- trigonal CaSrPCl (P3m1, no. 156): MS2 volume per atom 31.2 Å³ per atom
- orthorhombic ordered Ba0.5Sr0.5Li2 (Immm, no. 71): MACE-MPA-0 (machine-learned potential) volume per atom 35.7 Å³ per atom
- trigonal SnZrS2Te2 (P3m1, no. 156), -1.5% axial strain in the [11-20] direction: LDA volume per atom 25.5 Å³ per atom
- orthorhombic Mg2OS (Pmmn, no. 59): GGA-PBEsol volume per atom 13.8 Å³ per atom
- orthorhombic Ga3AgSc2 (Pmm2, no. 25), P = 12 GPa: BLYP volume per atom 17.0 Å³ per atom
- orthorhombic InSc2Mg (Cmcm, no. 63): r2SCAN+rVV10+SOC volume per atom 22.2 Å³ per atom
- rhombohedral AlGa2Y2As5 (R3m, no. 160): GGA-PBEsol volume per atom 26.5 Å³ per atom
- monoclinic ordered La2Se1.5S0.5Po (Cm, no. 8): r²SCAN volume per atom 33.3 Å³ per atom
- scheelite-type VScO4 (I41/a, no. 88), +1.5% biaxial strain parallel to (001): HSE06 volume per atom 10.5 Å³ per atom [lab value: unstrained VScO4 (I41/amd): volume = 11.72 Å³/atom (diffraction)]
- orthorhombic Al2CuRu (Cmme, no. 67): LDA volume per atom 12.8 Å³ per atom
- cubic TlRhNbLi (F-43m, no. 216): PET-OMat-S (machine-learned potential) volume per atom 16.4 Å³ per atom
- orthorhombic Ti2PbO5 (Pmmn, no. 59): GGA-PBEsol volume per atom 13.7 Å³ per atom
- orthorhombic TiSiO4 (Cmmm, no. 65): PET-MAD-S 1.6 (machine-learned potential) volume per atom 9.1 Å³ per atom
- W (Im-3m): GGA-PBEsol volume per atom 15.7 Å³ per atom [lab value: volume = 15.85 Å³/atom (298 K, diffraction)]
- pyrite-type MgSe2 (Pa-3, no. 205): SCAN volume per atom 22.4 Å³ per atom
- rhombohedral ordered In0.6Al0.4As0.8Sb0.2 (R3m, no. 160): HSE06 volume per atom 27.4 Å³ per atom